DFT results

PBEsol gives YBi2 (Cmce) a volume of 29.7 Å³/atom. MACE-MPA-0 (machine-learned potential) predicts that Sr2ScNbO6 (I4/m) (remark: without LO-TO splitting) has a highest zone-center phonon frequency of 769 cm-1. PBEsol predicts that ZnAl2O4 spinel (Fd-3m) ((001) biaxial strain, ε = +3%) has a calculated smallest direct gap of 3.539 eV. RPBE gives Sn3Ge2SiN8 (Pm) (uniaxially strained by +1.5% along [100], zero transverse strain) a mean electron effective mass of 0.19 m_e. PBE gives PrFe4Si2 (Pnma) a formation energy of -0.21 eV/atom. r2SCAN predicts that Fe2Au3 (I4/mmm) (remark: doubtful) has a spin polarisation near the Fermi level of -54.32 %. rigid-ion Morse (force field) gives NiSnO3 (R-3) a volume of 11.3 Å³/atom. PBE gives NaLi2F3 (I4/mmm) (+1% axial strain in the [001] direction) a lattice constant a of 3.088 Å, a lattice constant c of 12.88 Å, a density of 2.538 g/cm³, a mean distance to the nearest neighbour of 2.017 Å, a shortest distance from Na to its first shell of neighbours of 2.183 Å and a longest distance from Na to its first shell of neighbours of 2.266 Å. PBEsol predicts that Ag5Hg (P3m1) (remark: doubtful: it includes the strain energy of another functional's geometry) has a formation energy of 0.05 eV/atom. MACE-MPA-0 (machine-learned potential) gives MgTiS3 (Cm) a volume of 20.1 Å³/atom. HSE06@PBE gives BiSb3Se2Te3S (Cm) (remark: doubtful: the step to a band edge, which was taken from another method's bands, may not hold here) a calculated band gap of 0.00 eV. PBE gives ordered HgTe0.75S0.25 (Cmmm) a density of states within about 0.4 eV of the Fermi level of 0.514 states/eV per atom. PBEsol predicts that Y2Ga3N5 (Immm) has a lowest optical phonon at the zone centre (negative if imaginary) of -333.3 cm⁻¹. PBE gives Cr6CoCu (P-6m2) a density of states within about 0.2 eV of the Fermi level of 1.516 states/eV per atom, a spin polarisation near the Fermi level of -13.81 % and a largest spin moment on one atom of 0.597 μB. rSCAN gives Nb2WReS8 (P3m1) a net magnetic moment of 0.00 μB/atom. PBEsol predicts that zinc-blende GaN (F-43m) (+0.5% axial strain in the [111] direction) has a volume of 11.4 Å³/atom. Measurements on unstrained GaN (P63mc) find a volume of 11.52 Å³/atom (diffraction). PBE predicts that ordered TlBr0.5Cl0.5 (P4/mmm) (remark: doubtful) has a hole mass (harmonic mean over directions) of 0.334 m_e. PBEsol gives HfTiN (Cmmm) (-1% uniaxial strain along [010]) a longest distance from N to its first shell of neighbours of 2.198 Å and a mean transverse strain of 0.235 %. PBE predicts that CO2 (P3_221) (external pressure of 10 GPa) has a volume of 7.0 Å³/atom. Experimentally, CO2 (Pa-3) at ambient pressure has a volume of 14.82 Å³/atom (150 K, diffraction). PBE gives FePb2TaO6 (Fm-3m) (-2% axial strain in the [001] direction) (remark: not the ground state) a density of 10.03 g/cm³, a mean distance to the nearest neighbour of 2.124 Å, a shortest distance from O to its first shell of neighbours of 1.948 Å, a longest distance from O to its first shell of neighbours of 2.007 Å and a mean transverse strain of -2.103 %. PBEsol gives CaSn2Sb2 (P-3m1) a volume of 30.9 Å³/atom. PBEsol gives FePd3Cu3Al (P-4m2) (+2.4% biaxial strain in (001), no Poisson relaxation) a net magnetic moment of 0.46 μB/atom. PBE gives Ba2BiTaO6 (Pmm2) ((001) biaxial strain, ε = +3%) a volume of 18.4 Å³/atom. HSE06@PBE predicts that pyrite-type CdSe2 (Pa-3) ((001) biaxial strain, ε = -1%) has a calculated band gap of 1.41 eV. revTPSS predicts that L11 CoPt has a calculated band gap of 0.00 eV. Experiment gives CoPt (phase not stated) a band gap of 0 eV (metallic, no gap). PBE gives Sc2CrPdSi3 (Pnma) a volume of 16.3 Å³/atom. MEAM (force field) predicts that hcp Al (-2.4% biaxial strain in (0001), no Poisson relaxation) (remark: without LO-TO splitting) has a highest zone-center phonon frequency of 314 cm-1. PBEsol predicts that Pr2SnGe2 (P4/mbm) has a net magnetic moment of 0.91 μB/atom. PBE0@PBE predicts that HfZrO4 (Pmmn) has a calculated band gap of 7.00 eV. SevenNet-0 (machine-learned potential) predicts that Cu (Fm-3m) has a bulk modulus of 143 GPa. Measurements on it find a bulk modulus of 140 GPa (cold-drawn). AM05+U gives thortveitite-type Zn2V2O7 ((010) biaxial strain, ε = +1%) a mean electron effective mass of 1.35 m_e. rev-vdW-DF2 gives GaAl2BN4 (P3m1) a mean electron effective mass of 0.33 m_e.